How well do first-principles methods describe Ni3Sn-type LaAl3?

### Density
| source | value | notes |
|---|---|---|
| r2SCAN+rVV10 | 4.11 g/cm³ | calculated |
| PBEsol | 4.21 g/cm³ | calculated |
| r²SCAN | 4.07 g/cm³ | calculated |
| PBE | 4.08 g/cm³ | calculated |
| measured | 4.12 g/cm³ | X-ray density |

### Bulk modulus
| source | value | notes |
|---|---|---|
| PBEsol | 68 GPa | calculated |
| r²SCAN | 65 GPa | calculated |
| measured | 63 GPa | high-pressure equation of state |

### Lattice constant c
| source | value | notes |
|---|---|---|
| rev-vdW-DF2 | 4.598 Å | calculated |
| r2SCAN+D3 | 4.549 Å | calculated |
| PBE0 | 4.695 Å | calculated |
| PBE | 4.601 Å | calculated |
| r²SCAN | 4.574 Å | calculated |
| PBEsol | 4.599 Å | calculated |
| vdW-DF-cx | 4.598 Å | calculated |
| HSEsol | 4.662 Å | calculated |
| LAK | 4.572 Å | calculated |
| LDA | 4.551 Å | calculated |
| revPBE+D3 | 4.549 Å | calculated |
| HSE06 | 4.526 Å | calculated |
| r2SCAN0 | 4.669 Å | calculated |
| SCAN | 4.573 Å | calculated |
| measured | 4.609 Å | powder, X-ray diffraction |
| measured | 4.616 Å | Ni3Sn type, X-ray powder diffraction |

### Formation energy
| source | value | notes |
|---|---|---|
| LDA | -0.438 eV/atom | calculated |
| HSE06 | -0.533 eV/atom | calculated |
| PBE | -0.452 eV/atom | calculated |
| PET-OMATPES (a learned potential that was trained on r2SCAN), at its own relaxed structure and not DFT's | -0.478 eV/atom | calculated |
| LAK | -0.465 eV/atom | calculated |
| BEEF-vdW | -0.445 eV/atom | calculated |
| RPBE | -0.446 eV/atom | calculated |
| vdW-DF-cx | -0.452 eV/atom | calculated |
| PBE0 | -0.548 eV/atom | calculated |
| MACE-MPA-0 (a learned potential that was trained on PBE), at its own relaxed structure and not DFT's | -0.451 eV/atom | calculated |
| revPBE+D3 | -0.407 eV/atom | calculated |
| PBEsol | -0.444 eV/atom | calculated |
| HSE06+D3 | -0.51 eV/atom | calculated |
| PET-MAD-S 1.6 (machine-learned potential) | -0.503 eV/atom | calculated |
| measured | -176 kJ/mol, or -0.456 eV/atom | formation enthalpy, powder, direct calorimetry |

### Lattice constant a
| source | value | notes |
|---|---|---|
| HSE06 | 6.623 Å | calculated |
| vdW-DF-cx | 6.635 Å | calculated |
| PBEsol | 6.603 Å | calculated |
| optB88-vdW | 6.722 Å | calculated |
| PBE | 6.689 Å | calculated |
| rVV10 | 6.725 Å | calculated |
| PBE+D3 | 6.592 Å | calculated |
| PBE0 | 6.612 Å | calculated |
| r²SCAN | 6.732 Å | calculated |
| optB86b-vdW | 6.666 Å | calculated |
| r2SCAN+D3 | 6.686 Å | calculated |
| LDA | 6.556 Å | calculated |
| MS2 | 6.648 Å | calculated |
| r2SCAN0 | 6.636 Å | calculated |
| measured | 6.662 Å | hexagonal, Mg3Cd type |